First-principles data

* trigonal SnPbGe₂(112̄0) slab in P3m1, No. 156, thickness t = 8.9 Å: PBE+D3 electron affinity 4.30 eV
* rhombohedral BiSbSTe₂ in R3m, No. 160, ultrathin sheet, 2L: HSE06 hybrid DFT (remark: doubtful) ionization energy 6.23 eV
* monoclinic Sc₃B₅As₄P₄ in Pm, No. 6: DFT (PBE) density of states within about 0.4 eV of the Fermi level 0.306 states/eV per atom
* tetragonal Pb₃S₂Se(110) slab in I4/mmm, No. 139, thickness t = 9.0 Å: DFT (PBEsol) mean distance to the nearest neighbour 2.881 Å, distance between the film's outermost nuclei 5.946 Å, shortest distance between two atoms 2.828 Å
* Heusler TiFe2Sn in Fm-3m, Co substituting for Fe, 25% Co: DFT (PBEsol) (remark: doubtful: the average over energy may be far from the value at the Fermi level itself, and can even change the other way) spin polarisation near the Fermi level 24.49 %
* BaCa3Ti4O12 in Im-3m: SevenNet-0 (machine-learned potential) volume 12.1 Å³/atom
* TiIrO4 in Cmmm: DFT (PBE) density of states within about 0.4 eV of the Fermi level 0.369 states/eV per atom
* monoclinic Ge₄STe₂Se in Pm, No. 6: r2SCAN+rVV10 volume 25.6 Å³/atom
* pyrophanite (MnTiO3) in R-3, In substituting for Ti, 1 in 8: DFT (PBEsol) net spin moment of the cell 0.999 μB, largest spin moment on one atom 4.226 μB
* c-BP: DFT-LDA volume 11.3 Å³/atom; vs measured: volume = 11.77 Å³/atom (diffraction)
* monoclinic GaAlAsSb(010) slab in Cm, No. 8, thickness t = 4.2 Å: DFT (PBE) ionization energy 5.34 eV
* rhombohedral CuTaO₃(112̄0) slab in R3̄c, No. 167, thickness t = 10.3 Å: DFT (PBEsol) ionization energy 5.76 eV
* MoP2 in C2/m, (100) surface, 11.1 Å film: DFT-LDA theoretical band gap 0.00 eV; vs measured: bulk MoP2 (orthorhombic Cmc21): band gap = 0 eV (metallic, no gap)
* hexagonal Hf₅Si₃ in P6₃/mcm, No. 193: DFT (PBE) lattice constant a 7.887 Å, lattice constant c 5.504 Å; vs measured: a = 7.89, c = 5.558 Å (Mn5Si3 type)
* rutile HfO2 in P42/mnm, (110) surface, 10.4 Å film: HSE06 hybrid DFT electron affinity 3.57 eV; vs measured: HfO2 (phase not stated): electron affinity = 2.5 eV
* tetragonal Co₂Sb in P4/nmm, No. 129: DFT (PBEsol) lattice constant a 3.713 Å, lattice constant c 6.003 Å, density 9.613 g/cm³, mean distance to the nearest neighbour 2.478 Å, shortest distance between two atoms 2.443 Å